Crystal, Space group, Theory, F ion's valence in the Hubbard-I limit, "Energy to bring an electron from the filled bands into the f shell, in the Hubbard-I limit [eV]"
Al4Ho5, No. 193, "the Hubbard-I limit (on PBEsol, with multiplets scaled to measurement)", 3, 2.4